Simulation summary

When SrSnSeO6 (P312) (at the lattice parameters of SrSnTeO6) is calculated with DFT (PBEsol), the calculated smallest direct gap is 1.974 eV.
When Al2NP (Cm) (-3% uniaxial strain along [100], other dimensions held) is calculated with HSE06 hybrid DFT, the calculated smallest direct gap is 1.019 eV.
We ran DFT (PBEsol) on BeZn4S4Se (R3m) and found that its calculated smallest direct gap is 1.797 eV.
When PbGeSe2 (P4/nmm) (on the lattice of PbSnSe2) is calculated with GAM, the calculated smallest direct gap is 0.655 eV.
When LuInNb2O8 (Cm) is calculated with TPSSh, the calculated smallest direct gap is 5.038 eV.
We ran HSE06 hybrid DFT on B3As2Sb (Imm2) (-1.2% biaxial strain in the (010) plane) and found that its calculated smallest direct gap is 1.896 eV.
When In3AlP3Sb (Pmm2) (+2% biaxial strain in the (100) plane) is calculated with HSE06 hybrid DFT, the calculated smallest direct gap is 0.894 eV, the energy relative to the unstrained cell is 8.555 meV/atom and the mean in-plane stress, positive in tension is 2.549 GPa.
We ran HSE06 hybrid DFT on Bi2AlO4F (C2/m) and found that its calculated smallest direct gap is 4.287 eV.
When GaSnSe3 (P-31m) is calculated with mTASK, the calculated smallest direct gap is 1.335 eV.
We ran HSE06 hybrid DFT on CuBOSe (Cc) (under 3 GPa) and found that its calculated smallest direct gap is 2.621 eV.
We ran MS1 on Sn2Ge2SSe3 (Pm) (+1% biaxial strain in the (001) plane) and found that its calculated smallest direct gap is 1.166 eV.
We ran HSE06 hybrid DFT on Li2TlRhO4 (P2/m) and found that its calculated smallest direct gap is 2.476 eV, its hole mass (harmonic mean over directions) is 1.574 m_e, its shear modulus (Hill average) is 37.45 GPa, its Young's modulus (Hill average) is 100.7 GPa, its Poisson's ratio (Hill average) is 0.344 and its longitudinal speed of sound in a polycrystal is 4.559 km/s.
When K3BO3 (P63/m) is calculated with HISS, the calculated smallest direct gap is 3.311 eV.
When Al2Se5 (I4/m) is calculated with PBEsol+D3(BJ)-ATM, the calculated smallest direct gap is 1.932 eV.
We ran sX-LDA on AgAuAl2O4 (P-6m2) (under 2.5 GPa) and found that its calculated smallest direct gap is 3.397 eV.
We ran PBEsol0 on InGa3N4 (R3m) and found that its calculated smallest direct gap is 2.499 eV. Experiment gives InGa3N4 (alloy, P63mc) a band gap of 2.55 eV (film, 105 nm, 295 K, optical transmission).
We ran HSE06 hybrid DFT on Cs2Sb2STe2Se (P1) and found that its calculated smallest direct gap is 2.087 eV.
When CuIn2AsSe2 (I-4m2) (+3% biaxial strain in (001), no Poisson relaxation) is calculated with HSE06 hybrid DFT, the calculated smallest direct gap is 0.273 eV, the energy relative to the unstrained cell is 17.52 meV/atom and the mean in-plane stress, positive in tension is 3.354 GPa.
We ran HSE06 hybrid DFT on B1 lithium fluoride and found that its calculated smallest direct gap is 11.48 eV. Experimentally, it has a band gap of 13.6 eV (direct, at zone centre).
We ran B1WC on SrLa2Se4 (Fd-3m) and found that its calculated smallest direct gap is 3.248 eV.
When zirconium disulphide (R-3m) (under 1 GPa) is calculated with rev-vdW-DF2, the calculated smallest direct gap is 1.438 eV.
We ran HSE06 hybrid DFT on RbMg2BO3Br2 (R32) and found that its calculated smallest direct gap is 5.756 eV.
We ran evGW@r²SCAN on Cs2NaInH6 (Fm-3m) (under 3 GPa) and found that its calculated smallest direct gap is 4.370 eV.
We ran optB88-vdW on Cd2Zn3STe4 (R3m) (remark: doubtful: the gap is so narrow that the bands may be crossed or inverted) and found that its calculated smallest direct gap is 0.047 eV.
When AgAlSiSe4 (I-4) (-1% uniaxial strain along [001]) is calculated with HSE06 hybrid DFT, the calculated smallest direct gap is 3.236 eV.
We ran HSE06 hybrid DFT on RbSnAs (R3m) (at the lattice parameters of KSnAs) and found that its calculated smallest direct gap is 0.956 eV.
When ordered PbS0.25Te0.75 (C2/m) is calculated with LC-ωPBE, the calculated smallest direct gap is 4.783 eV.
We ran HISS on TiSnS4 (P3m1) (-3% biaxial strain in the (0001) plane, other dimensions held) and found that its calculated smallest direct gap is 1.691 eV.
When BaSrHf2O6 (R3) is calculated with SCAN+rVV10, the calculated smallest direct gap is 5.070 eV.
We ran r2SCAN meta-GGA on ordered BaS0.25Se0.75 (Cmmm) and found that its calculated smallest direct gap is 2.408 eV.
We ran rev-vdW-DF2 on Pb2CdI6 (P-31m) ((0001)-plane biaxial strain: -1.5%) and found that its calculated smallest direct gap is 2.551 eV.
When zinc aluminum telluride (P-42m) is calculated with mTASK, the calculated smallest direct gap is 2.875 eV.